Calculated properties

1. Hf2TiN3 [#139]: DFT (r2SCAN) bulk modulus K 276 GPa
2. Mn5FeIr6 [#65]: DFT (r2SCAN) max. atomic moment 3.45 Bohr magnetons, magnetization 0.00 T, unsigned degree of spin polarisation at EF 0.00 %, energy of the lowest non-ferromagnetic order relative to the ferromagnetic state -147 meV per magnetic atom
3. GaAl3N4 [#6]: an optimally tuned hybrid with spin-orbit coupling calculated Eg 5.58 eV [measured: GaAl3N4 (alloy, P63mc): band gap 5.2 eV (film, doped, 295 K, photoluminescence)]
4. Ruddlesden-Popper Sr3Mn2O7: DFT (r2SCAN) shear modulus G 95 GPa, elastic modulus 237 GPa
5. Y3SiTe2 [#71], (1 0 3) surface: r2SCAN+rVV10 work function φ 3.23 eV
6. Sc3MgIr4 [#166]: DFT (r2SCAN) E_f -0.96 eV atom⁻¹
7. NiAl2O4 [#74], (1 0 3) surface: r2SCAN+U (remark: may be polar) γ_surf 1.83 J m-2
8. inverse spinel CoFe2O4 [#74]: r2SCAN+U bulk modulus K 193 GPa [measured: CoFe2O4 (alloy, Fd-3m): bulk modulus 176.1 GPa (synchrotron X-ray diffraction in He or Ne)]
9. Ba8Sb4O17 [Cm]: DFT (r2SCAN) E_f -2.44 eV atom⁻¹
10. CaY2Se2S2 [#10]: DFT (r2SCAN) bulk modulus K 49 GPa
11. AgAu7Al2 [I4/mmm], (116) surface: DFT (r2SCAN) γ_surf 0.92 J m-2
12. MgBeSi2P4 [#82]: derived from diffusion Monte Carlo on cohesion (with LDA's fixed nodes) and from the RPA on formation and cohesion (on r2SCAN's orbitals) cohesive energy missed by the RPA 0.09 eV atom⁻¹